Ba3LaS4 (P2/c), neutral V_Ba (site 2 of 3), vs. pure elements, 32 atoms/cell / HSE06 (remark: doubtful: it includes the strain energy of another functional's geometry) / defect formation energy: 1.90 eV
Cr3Si-type Nb3Pt, W_Pt, 1 out of 8 / r2SCAN+SOC / substitution energy: 1.18 eV
RbNbI2Cl4 (P-1) / PET-OMAD-S (machine-learned potential) / shear modulus (Hill average): 3.36 GPa / Young's modulus (Hill average): 8.71 GPa / highest zone-centre vibration of the computed cell: 329.8 cm⁻¹ / Poisson's ratio (Hill average): 0.297 / longitudinal speed of sound in a polycrystal: 1.802 km/s / transverse speed of sound in a polycrystal: 0.968 km/s
Pt2CuAl (I4/mmm), neutral Pt_Cu, vs. pure elements, 32 atoms/cell / HSE06 (remark: doubtful: it includes the strain energy of another functional's geometry) / defect formation energy: 0.64 eV
Sn2Ge2STe3 (P-1) / SevenNet-0 (machine-learned potential) / volume: 28.3 Å³ per atom
Sn3PtS4Se4 (P3m1), neutral Sn_Se (site 4 of 4), vs. pure elements, 48 atoms/cell / PET-OMat-S (machine-learned potential) (remark: doubtful: it includes the strain energy of another functional's geometry) / defect formation energy: 0.80 eV
Al2Nb2C3 (C2/m) / GGA-PBEsol / bulk modulus: 192 GPa
Ni3ZnC (Pm-3m), Mg substituting for Zn, 1 in 8 / r2SCAN+SOC / substitution energy: -0.63 eV
Cd5ZnS3Se3 (Pm), neutral V_Cd (site 4 of 5), vs. pure elements, 24 atoms/cell / r²SCAN / defect formation energy: 4.05 eV
Hf6CN5 (Cmmm) / WC (remark: doubtful: it includes the strain energy of another functional's geometry) / energy of formation: -1.99 eV per atom
InAlPSb (P3m1), (11-20) facet, 6.4 Å slab / LAK (remark: doubtful: it includes the strain energy of another functional's geometry) / surface energy: 0.61 J/m²
HfZrN2O (I4mm), (100) facet, 6.0 Å slab / HSE06 / ionization potential: 5.25 eV
CaRhSi (P4/nmm), Ni_Si, 1 out of 8 / GGA-PBEsol / substitution energy: 2.01 eV
ordered Sc0.2Al0.8N (Cm), neutral Sc_Al (site 3 of 4), supercell size: 50 atoms / GGA-PBEsol / theoretical widest gap near the Fermi level: 2.861 eV / theoretical gap between filled and empty levels: 2.861 eV [expt.: Sc0.2Al0.8N (wurtzite, P63mc): band gap = 5.4 eV (film, optical absorption)]
ZrPdSi (P31m) / GGA-PBEsol / density of states within about 0.4 eV of the Fermi level: 0.496 states/eV per atom
HfNb2Se6 (C2/m) / r2SCAN+D3(BJ) / density of states within about 0.2 eV of the Fermi level: 0.526 states/eV per atom